First-principles data

- Pb2SnTiO6 [P4/mmm]: GGA-PBE (remark: doubtful) CBM effective mass 0.75 m₀
- CuInO2 [P3m1], -2.25% biaxial strain in the (0001) plane: GGA-PBE lattice constant a 3.398 Å, c 5.636 Å, crystallographic density Dx 6.197 g/cm^3, mean NN distance 2.066 Å, shortest Cu–X distance (X in the first shell) 2.000 Å, first-shell Cu bond distance (max.) 2.278 Å
- orthorhombic ZrPtSi [Pnma, no. 62]: GGA-PBEsol mean atomic volume 16.1 Å³ per atom; vs experiment: volume 16.17 Å³/atom (295 K, diffraction)
- GaAl5As6 [Cm], +1% uniaxial strain along [100]: GFN1-xTB (tight binding) mean atomic volume 22.1 Å³ per atom
- tetragonal ordered Hf0.5Zr0.5O2 [P-4m2, no. 115], +2.4% uniaxial strain along [001]: SevenNet-0 (machine-learned potential) strain energy 4.041 meV/atom, uniaxial tensile stress (negative in compression) 4.519 GPa
- orthorhombic GaAlO3 [Imma, no. 74], at 9 GPa: PBE0@PBE computed min. direct gap 5.108 eV; vs experiment: GaAlO3 (alloy, R-3c): band gap 6.45 eV (film, XPS energy-loss onset)
- CrCl3, nanosheet, +3% biaxial strain in its plane: GGA-PBEsol lowest zone-center optical phonon frequency (negative if imaginary) 100.9 cm-1
- ZrMoN2 [P-6m2]: GGA-PBE in-plane ρ0 × λ (⊥ c) 13.02 10⁻¹⁶ Ω m², ρ0λ along c 19.29 10⁻¹⁶ Ω m²
- monoclinic ordered Sb2S1.5Te1.5 [C2/m, no. 12], +1% biaxial strain in the (001) plane: PBE+D3(BJ) strain energy 1.103 meV/atom, direction-averaged in-plane stress σip (positive for tension) 0.611 GPa
- monoclinic Ba4GaTaO8 [C2/m, no. 12], +3.6% uniaxial strain along [100], other dimensions held: GGA-PBE mean NN distance 2.248 Å, shortest Ba–X distance (X in the first shell) 2.772 Å, first-shell Ba bond distance (max.) 3.045 Å
- Sc3Al2N5 [R-3m], -3% biaxial strain in the (0001) plane: GGA-PBEsol lattice constant a 2.967 Å, c 37.55 Å, crystallographic density Dx 4.506 g/cm^3, mean NN distance 2.100 Å, shortest Sc–X distance (X in the first shell) 2.167 Å, first-shell Sc bond distance (max.) 2.169 Å
- trigonal TaWS3Se [P3m1, no. 156]: PBE+D3(BJ) lattice constant a 3.256 Å, c 12.23 Å, crystallographic density Dx 7.983 g/cm^3, mean NN distance 2.458 Å, shortest Ta–X distance (X in the first shell) 2.442 Å, first-shell Ta bond distance (max.) 2.576 Å
- AlScInN3 [Imm2]: PET-OMat-S (machine-learned potential) mean atomic volume 11.1 Å³ per atom
- trigonal TaSi4C5 [P3m1, no. 156]: PET-OMat-S (machine-learned potential) lowest zone-center optical phonon frequency (negative if imaginary) 76.98 cm-1
- monoclinic Hf3MoSi4 [Pm, no. 6]: GGA-PBE ⟨dNN⟩ (Hf site, 7-fold coordination) 2.738 Å
- AgTlSe2 [I41/amd]: vdW-DF-cx (remark: doubtful: it includes the strain energy of another functional's geometry) energy relative to the P3m1 phase -89.68 meV/atom
- tetragonal TlSbVO4 [P4_322, no. 95]: r²SCAN largest atomic spin magnetic moment 0.000 Bohr magnetons
- monoclinic SbTaS4 [Cm, no. 8], at 1.5 GPa: DFT-LDA mean atomic volume 19.9 Å³ per atom
- TaV2 Laves phase [Fd-3m, no. 227]: r²SCAN E_form -0.12 eV per atom
- trigonal ReSSe [P-3m1, no. 164], +3% biaxial strain in the (0001) plane, other dimensions held: PBE+D3(BJ) N(E) within ~0.2 eV of EF 0.739 states/eV per atom, strain energy 11.54 meV/atom, direction-averaged in-plane stress σip (positive for tension) 3.460 GPa
- rhombohedral Al4C3 [R-3m, no. 166], -2% uniaxial strain along [0001]: GGA-PBE mean atomic volume 11.5 Å³ per atom; vs experiment: unstrained Al4C3 (R-3m): volume 11.42 Å³/atom (diffraction)
- monoclinic WTi3Si2Ge2 [Pm, no. 6]: vdW-DF-cx computed band-gap energy 0.00 eV
- LiI [P63mc]: GGA-PBE lowest zone-center optical phonon frequency (negative if imaginary) 32.07 cm-1, ⟨ε∞⟩ 3.155, zero-frequency electronic refractive index (directional average) 1.776, double refraction (ne − no) 0.011; vs experiment: LiI (Fm-3m): electronic permittivity 3.8, refractive index 1.96 (298 K, Eu-activated)
- CsGeI3 [R3m], -1% biaxial strain in the (11-20) plane: GGA-PBEsol mh* (harmonic average over directions) 0.138 m₀, strain energy 0.706 meV/atom, direction-averaged in-plane stress σip (positive for tension) -0.278 GPa